Simulation summary

NaLiMg2F6 [Amm2], -1% biaxial strain in the (100) plane / r2SCAN / calculated smallest direct gap: 8.318 eV
hcp cobalt / PBEsol / elastic constant C12: 195.1 GPa / elastic constant C13: 133.6 GPa / elastic constant C33: 470.8 GPa / elastic constant C44: 111.1 GPa / largest spin moment on one atom: 1.552 μB / Poisson's ratio (Hill average): 0.291; vs measured: C12 = 165 GPa (hcp, single crystal, 298 K, adiabatic), C13 = 102.7 GPa, C33 = 358 GPa (hexagonal, single crystal, 298 K, adiabatic), C44 = 78.3 GPa (hexagonal, single crystal, 293 K), ordered moment = 1.71 μB (powder, for Co), Poisson's ratio = 0.31 (polycrystal, 295 K)